Compound	Symmetry	System	Theory	Result	measured
Br2 Cs1 I1 Pb1	P4/mmm	-	PBEsol	lattice parameter a 5.881 Å; lattice parameter c 6.283 Å; volumetric mass density 4.790 g/cc; average nearest-neighbor distance 3.224 Å; shortest I nearest-neighbour distance 3.141 Å; first-shell I bond distance (max.) 3.141 Å	-
Mo1 P3 Ta1 W1	Cm	-	r2SCAN	lattice parameter a 8.588 Å; unit cell dimension b 3.260 Å; lattice parameter c 6.517 Å; volumetric mass density 10.29 g/cc; average nearest-neighbor distance 2.461 Å; lattice angle β of the conventional cell 101.6 °	-
ordered Rb$_{0.6}$Na$_{0.4}$Br	I4/mmm	-	PBE	lattice parameter a 4.773 Å; lattice parameter c 33.13 Å; volumetric mass density 3.088 g/cc; average nearest-neighbor distance 3.222 Å; shortest Rb nearest-neighbour distance 3.303 Å; first-shell Rb bond distance (max.) 3.590 Å	-
SrY2Si2	P4mm	-	PBE	lattice parameter a 5.182 Å; lattice parameter c 6.854 Å; volumetric mass density 2.902 g/cc; average nearest-neighbor distance 2.865 Å; shortest Si nearest-neighbour distance 2.777 Å; first-shell Si bond distance (max.) 3.028 Å	-
Hg3S2Se	Imm2	-	PBEsol	lattice parameter a 4.209 Å; unit cell dimension b 12.64 Å; lattice parameter c 5.967 Å; volumetric mass density 7.790 g/cc; average nearest-neighbor distance 2.561 Å	-
MnN2O6	Pa-3	-	PBEsol	lattice parameter a 7.644 Å; volumetric mass density 2.661 g/cc; average nearest-neighbor distance 1.361 Å; shortest N nearest-neighbour distance 1.260 Å; first-shell N bond distance (max.) 1.260 Å	a = 7.527 Å (diffraction); MnN2O6 (phase not stated): density = 2.2 g/cm³
Hf1 O8 Si1 Sn2	Cmm2	uniaxially strained by -2.25% along [010]	PBEsol	lattice parameter a 6.542 Å; unit cell dimension b 6.422 Å; lattice parameter c 6.215 Å; volumetric mass density 7.276 g/cc; average nearest-neighbor distance 1.899 Å; shortest Si nearest-neighbour distance 1.800 Å	-
Nb1 S2 Se2 W1	P$\bar{6}$m2	under 2 GPa	PBE+D3(BJ)	lattice parameter a 3.251 Å; lattice parameter c 12.13 Å; volumetric mass density 7.459 g/cc; average nearest-neighbor distance 2.491 Å; shortest S nearest-neighbour distance 2.426 Å; first-shell S bond distance (max.) 2.426 Å	-
ordered Hf$_{0.5}$Ti$_{0.5}$O$_{2}$	P$\bar{4}$m2	under 5 GPa	PBEsol	lattice parameter a 3.446 Å; lattice parameter c 5.046 Å; volumetric mass density 8.045 g/cc; average nearest-neighbor distance 1.974 Å; mean bond length between the Ti site and its 4 nearest neighbours 1.950 Å	Hf0.5Ti0.5O2 (Pbcn) at ambient pressure: density = 7.21 g/cm³
Hf1 O3 Sr1	R3m	-	PBEsol	lattice parameter a 5.801 Å; lattice parameter c 7.139 Å; volumetric mass density 7.521 g/cc; average nearest-neighbor distance 2.173 Å	Hf1 O3 Sr1 (perovskite): density = 7.74 g/cm³ (from unit-cell volume)
Cd4 Hg1 Se2 Te3	Imm2	(100) plane strained biaxially by -0.5%	PBEsol	lattice parameter a 4.525 Å; unit cell dimension b 4.482 Å; lattice parameter c 31.20 Å; volumetric mass density 6.251 g/cc; average nearest-neighbor distance 2.726 Å; shortest Hg nearest-neighbour distance 2.799 Å	-
AlB3N4	Imm2	at 4.5 GPa	r²SCAN+D3(BJ)	lattice parameter a 2.620 Å; unit cell dimension b 11.74 Å; lattice parameter c 4.680 Å; volumetric mass density 2.663 g/cc; average nearest-neighbor distance 1.490 Å; shortest Al nearest-neighbour distance 1.650 Å	-